When rhombohedral BN (+1.5% [11-20] uniaxial strain) is calculated with TPSSh, the calculated band gap is 4.9 eV. When unstrained BN (3-layer polytype, R3m) is measured, the optical gap is 5.95 eV (8 K, micro-photoluminescence).
When orthorhombic WN (space group No. 62) is calculated with HSE06, the calculated band gap is 0.0 eV.
We ran HSEsol on Mg2Cd4Te2SSe3 (space group Cm) (on the lattice of Mg2Ge4Te2SSe3) and found that its calculated band gap is 0.0 eV.
We ran HSE06 on tetragonal HfNi2Cu (space group No. 139) and found that its calculated band gap is 0.0 eV.